Simulation summary

| formula | space group | system | theory | remark | result | experiment |
|---|---|---|---|---|---|---|
| InF3 | R-3c | - | r2SCAN+rVV10 | - | net moment 0.0 μB/atom | - |
| monoclinic ordered CuHg0.5Zn0.5Br3 | C2 | - | r2SCAN+rVV10 | - | shear modulus 9 GPa; Young's modulus 24.1 GPa | - |
| Li3P | Pm-3n | - | r2SCAN+rVV10, quasi-harmonic to first order | - | thermal pressure coefficient at 300 K by r2SCAN 3.98 MPa/K; mean Grüneisen parameter at 300 K by r2SCAN 1.56; mean linear thermal expansion at 300 K by r2SCAN 31.0 10⁻⁶/K | - |
| rhombohedral V2Mo2O11 | R-3m | - | HSE06 | - | calculated least direct gap 1.76 eV; calculated band gap with spin-orbit coupling 1.74 eV | - |
| monoclinic In16O17 | Cm | temperature: 900, bands: hse06, carriers: electrons, doping: 19 | phonons at Γ and the response to a field (r2SCAN) | - | static permittivity, as AMSET was given it 10.9; polar phonon's effective energy 49 meV | - |
| Sr2CaOs9Pt3Sb36 | P-3 | - | HSE06 | - | calculated band gap 0.5 eV | - |
| monoclinic MnPtO4 | P2/c | - | HSE06, on the structure from r2SCAN+U, of the electrons alone, at long wavelengths | - | refractive index in HSE06 2.924; birefringence in HSE06 0.173 | - |
| cubic Hf6Ga2O | Fm-3m | - | HSE06 | - | calculated band gap 0.3 eV | - |
| hexagonal Sm6Ni15As10 | P63/m | - | r2SCAN+rVV10, from the Fermi surface | - | mean plasma frequency 1.83 eV | - |
| orthorhombic Sr2AgHgCdV3O12 | Ibca | - | r2SCAN | - | density 5.60 g/cm³; energy above competing phases 25 meV/atom; cohesive energy 5.11 eV/atom | - |
| tetragonal Ga2SiS | I-42d | temperature: 300, mass of: S, mass: 16.0 | Boltzmann equation in the hybrid HSE06, with S's mass set to 16 | - | share of the lattice thermal conductivity that is tunnelling between modes at 300 K by the Boltzmann equation in HSE06, with one element's mass changed 1.48 %; share of the heat-carrying phonons' scattering that is by four-phonon collisions at 300 K by the Boltzmann equation in HSE06, with one element's mass changed 10.5 %; free path beyond which half of the heat is carried at 300 K by the Boltzmann equation in HSE06, with one element's mass changed 133.6 nm; lattice thermal conductivity along a at 300 K by the Boltzmann equation in HSE06, with one element's mass changed 13.92 W/(m K); lattice thermal conductivity along b at 300 K by the Boltzmann equation in HSE06, with one element's mass changed 13.92 W/(m K); lattice thermal conductivity along c at 300 K by the Boltzmann equation in HSE06, with one element's mass changed 14.81 W/(m K) | - |
| rhombohedral ScSiSe3 | R-3 | temperature: 300, bands: hse06, carriers: electrons, doping: 19 | perturbation theory (r2SCAN) | - | electronic permittivity, as AMSET was given it 7.2 | - |
| rhombohedral Cs4PrDy2BiSeS7 | R3m | - | r2SCAN | 4f moments left out | net moment 0.0 μB/atom | - |
| monoclinic Mg2W3O8 | Cm | - | r2SCAN | - | net moment 0.0 μB/atom | - |
| Al2HfS4 | P3m1 | - | r2SCAN+rVV10 | - | energy of formation -1.3 eV/atom | - |
| orthorhombic Ag2BeSiO4 | C2221 | - | r2SCAN | - | bulk modulus 140 GPa | - |
| rhombohedral Al6Sb4Te3 | R3 | - | r2SCAN+rVV10 | - | shear modulus 26 GPa; Young's modulus 65 GPa | - |
| Zr5Zn2 | I4/mmm | - | r2SCAN | - | net moment 0.0 μB/atom | - |
| hexagonal CrN2 (10-12) | P63/mmc | no spin | r2SCAN | - | surface energy 2.7 J/m2 | - |
| orthorhombic KFeOS | Cmcm | - | HSE06 | - | calculated band gap 3.0 eV | - |
| Li8Mn8Ga9SbTe24 | I-4m2 | - | HSE06 | - | calculated band gap 1.3 eV | - |
| monoclinic Na2BaMo2O8 | C2/c | - | r2SCAN | - | calculated band gap 4.6 eV | - |
| cubic Ta3Be2AlC | Fd-3m | - | r2SCAN | - | density 10.79 g/cm³; energy above competing phases 40 meV/atom; cohesive energy 6.53 eV/atom; states at Fermi level 0.30 per eV per atom | - |
| cubic HfVF6 | Fm-3m | - | r2SCAN | the magnetic order is undecided | net moment 0.4 μB/atom | - |
| tetragonal ordered PtSe0.25S0.75 | P-42m | - | r2SCAN | - | net moment 0.0 μB/atom | - |
| alpha-CuGaO2 | - | - | HSE06 | - | calculated band gap 2.4 eV | band gap = 2.55 eV (powder, optical absorption) |
| orthorhombic Sr2Rh5B4 | Fmmm | - | r2SCAN | - | density 7.76 g/cm³; energy above competing phases 1 meV/atom; cohesive energy 5.69 eV/atom; states at Fermi level 0.41 per eV per atom | - |
| chalcopyrite CuAlSe2 | I-42d | - | r2SCAN | - | density 4.77 g/cm³; energy above competing phases -37 meV/atom; cohesive energy 3.89 eV/atom | density = 4.7 g/cm³ (chalcopyrite) |
| orthorhombic HgS | Pnma | - | r2SCAN | - | calculated band gap 1.9 eV | HgS (red HgS, P3121): band gap = 2.1 eV |
| rhombohedral Sc2GeSe4 | R-3m | - | HSE06 with spin-orbit coupling where it matters, over all directions | - | mean electron mass 0.39 m_e | - |
| cubic Ba2ZnTaO6 | Fm-3m | - | r2SCAN+rVV10 | - | bulk modulus 133 GPa | - |
| monoclinic CuAu3Ga2Al2Te8 | P2 | - | HSE06 | - | calculated least direct gap 0.92 eV | - |